| formula | space group | system | experiment | functional | remark | calculated energy band gap [eV] |
|---|---|---|---|---|---|---|
| Rb2NaP | P6_3/mmc | under biaxial strain of +0.75% in the (0001) plane | - | DD-RSH-CAM | - | 1.1 |
| Cs2SI4 | I4/mmm | - | - | hybrid DFT (HSE06) | - | 2.6 |
| Si2N2O | Cmc21 | -0.8% biaxial strain in the (100) plane | - | WC | - | 5.3 |
| K2MgGeCl6 | R-3 | - | - | r²SCAN+SOC | - | 3.8 |
| ScAg4Al | F-43m | in the ScCu4Al lattice | - | SCAN | - | 0.0 |
| Sc2Ir3Zn | P-3m1 | - | - | DFT (LDA) | - | 0.0 |
| In2GaN2As | P3m1 | +4.5% shear, axes [1-100] and [11-20] | - | rev-vdW-DF2 | - | 0.0 |
| ordered Ti0.5Zr0.5O2 | Pmc2_1 | in the TiGeO4 lattice | unstrained Ti0.5Zr0.5O2 (alloy, Pbcn): band gap = 3.65 eV (diffuse reflectance at room temperature) | GW (G₀W₀@r²SCAN) | - | 5.0 |
| LiKHgTe | F-43m | - | - | hybrid DFT (HSE06) | - | 1.7 |
| Ge2C | I-4m2 | - | - | hybrid DFT (HSE06) | doubtful | 0.4 |
| L12 Mn3Ge | - | +2.4% strain along [001], no Poisson relaxation | unstrained Mn3Ge (phase not stated): band gap = 0 eV (a metal, no gap) | DFT-PBEsol | - | 0.0 |
| AgCuZnSnTe4 | I-4 | - | - | hybrid DFT (HSE06) | - | 0.4 |